With HSE06, we obtain for Cr1 Cu1 S2 (R3m, no. 160) a calculated least direct gap of 2.21 eV. When Cr1 Cu1 S2 (R3m) is measured, the smallest direct gap is 1.21 eV (nanostructure, UV-vis-NIR absorption).

With HSE06, we obtain for Mg1 O3 Si1 (P-1, no. 2) a calculated least direct gap of 6.73 eV. As measured, Mg1 O3 Si1 (enstatite, Pbca) has a band gap of 8.8 eV (300 K, normal-incidence specular reflectance).